Calculated properties

Formula & Symmetry & Theory & Remark & Result & experiment \\
\hline
InTe & R3m, no. 160 & r²SCAN+D3(BJ) & - & calculated band gap 0.54 eV & InTe (I4/mcm): band gap = 0.22 eV (polycrystal, optical absorption) \\
In2AlP2Sb & I-4m2, no. 119 & PET-MAD-S 1.6 (machine-learned potential) & without LO-TO splitting & highest zone-center phonon frequency 383 cm-1 & - \\